Calculated properties

Task: estimate the r²SCAN result for LaCmAu2 (No. 12).
Answer: formation enthalpy -0.85 eV atom⁻¹

Q: What does HSE give for Tc5V5O24 (No. 5)?
A: The magnetization M is 0.00 μB/atom.

Task: estimate the derived from diffusion Monte Carlo on cohesion (with LDA's fixed nodes) and from the RPA on formation and cohesion (on r2SCAN's orbitals) result for MgCaSe2 (No. 166).
Answer: cohesive-energy deficit in the random-phase approximation (RPA) 0.25 eV atom⁻¹

Task: estimate the r²SCAN result for BaCsAs (No. 216).
Answer: G 5 GPa and Young modulus 14 GPa

Q: What does vdW-DF-cx give for KSbTeSe (No. 57)?
A: The magnetization M is 0.00 μB/atom.

Task: estimate the r2SCAN+rVV10 result for Ga2CoSe3 (No. 164).
Answer: formation enthalpy -0.52 eV atom⁻¹

Task: estimate the r²SCAN result for ZnSr (No. 63).
Answer: formation enthalpy -0.20 eV atom⁻¹

Task: estimate the r2SCAN+rVV10 result for PtBeSe3 (No. 156).
Answer: formation enthalpy -0.63 eV atom⁻¹

Q: What does r²SCAN give for VMgO2 (No. 227)?
A: The magnetization M is 0.00 μB/atom.

In experiments on Mn2NdSi2 (I4/mmm), the ordered moment is 2.83 μB (for Nd, 1.6 K, neutron diffraction) and the saturation moment per atom is 1.03 μB (ThCr2Si2 type, powder, 4.2 K, at 20 kOe, Faraday method).
Task: estimate the r²SCAN result for Mn2NdSi2 (No. 139) (remark: 4f moments left out).
Answer: maximum local magnetic moment 3.42 Bohr magnetons, Js 0.00 T, abs(P(EF)) 0.00 % and energy gain of the FM state over the most stable alternative spin configuration -82 meV per magnetic atom

Q: What does r²SCAN give for Ga2Ba2Se5 (No. 15)?
A: The atomic volume is 29.9 Å³ per atom.

Task: estimate the r²SCAN result for CdTeO2F2 (No. 63).
Answer: magnetization M 0.00 μB/atom

Q: What does r²SCAN give for Ti2Rb4NH2OF15 (No. 1)?
A: The G is 9 GPa and the Young modulus is 22 GPa.

Task: estimate the r²SCAN result for Al3BeMn7CrB8 (No. 25) (remark: the magnetic order is undecided).
Answer: maximum local magnetic moment 2.35 Bohr magnetons

Q: What does r²SCAN give for CaSc2Si2 (P21/c)?
A: The calculated density is 2.84 g/cm³, the energy above the lowest-energy combination of other phases is 53 meV per atom, the cohesive energy is 4.59 eV atom⁻¹ and the DOS at EF is 0.64 per eV per atom.

Task: estimate the r²SCAN result for BaAu3GaS4 (P212121).
Answer: formation enthalpy -0.87 eV atom⁻¹

Q: What does r²SCAN give for PdCoGe (No. 129)?
A: The maximum local magnetic moment is 1.20 Bohr magnetons, the Js is 0.00 T, the abs(P(EF)) is 0.00 % and the energy gain of the FM state over the most stable alternative spin configuration is -12 meV per magnetic atom.

Q: What does AFQMC on cohesion (with the RPA's size correction) give for SrBa2SeO6 (No. 225)?
A: The E_coh (AFQMC) is 4.84 eV atom⁻¹ and the correlation share of E_coh is 47 %.

Task: estimate the optB86b-vdW result for Cu3Te4Cl4 (Cmce) (remark: the magnetic order is undecided).
Answer: magnetization M 0.09 μB/atom

Q: What does r²SCAN give for PtCa2GeP4 (No. 10)?
A: The magnetization M is 0.00 μB/atom.

Task: estimate the r²SCAN result for MnCr2Ge (No. 225).
Answer: calculated density 7.31 g/cm³, energy above the lowest-energy combination of other phases 16 meV per atom, cohesive energy 3.58 eV atom⁻¹ and DOS at EF 0.26 per eV per atom

Task: estimate the GGA-PBEsol result for Fe3TiC (No. 221).
Answer: formation enthalpy -0.32 eV atom⁻¹

Task: estimate the r²SCAN result for ThFe2As2 (I4/mmm) (no spin).
Answer: formation enthalpy -0.47 eV atom⁻¹

Task: estimate the r²SCAN result for an Al5GaBe2Si2N10(101) slab (No. 4).
Answer: E_vac − E_VBM 5.66 eV